DFT results

SnGeSe2 [R-3m], +1.2% uniaxial strain along [11-20]; r2SCAN; volume: 24.8 Å^3/atom
Fe6CoNi5 intermetallic [P4/mmm], (001) plane strained biaxially by +1%; PBEsol; cell parameter a: 3.539 Å; c lattice constant: 10.40 Å; mass density: 8.760 g/cm³; average nearest-neighbor distance: 2.474 Å; shortest Fe–neighbor distance in the first coordination shell: 2.467 Å; distance from iron to the furthest atom in its first coordination sphere: 2.503 Å
fluorite-type Sn2Pt [Fm-3m]; PET-OMAD-S (machine-learned potential); VRH shear modulus G: 14.30 GPa; isotropic Young's modulus in the Voigt–Reuss–Hill (VRH) scheme: 40.81 GPa; c11: 122.8 GPa; c12: 77.65 GPa; c44: 10.46 GPa
tungsten molybdenum sulfide WMo3S8 [Pmm2]; rev-vdW-DF2; E_form: -1.02 eV/atom
PbBi intermetallic [Pm-3m]; PBE; volume: 31.9 Å^3/atom
IrSn4 intermetallic [Ccce], (001) plane strained biaxially by -0.75%; r2SCAN (remark: doubtful); D(E) averaged from about 0.2 eV below to about 0.2 eV above EF: 0.381 states/eV per atom; energy relative to the unstrained structure: 1.521 meV per atom
potassium yttrium sulfide KYS2 [R-3m], (0001) plane strained biaxially by -3%; PBE; volume: 25.1 Å^3/atom [experiment: unstrained KYS2 (R-3m): volume = 25.54 Å³/atom (293 K, diffraction)]
TiMo2SnS8 [C2/m]; GFN1-xTB (tight binding); volume: 19.4 Å^3/atom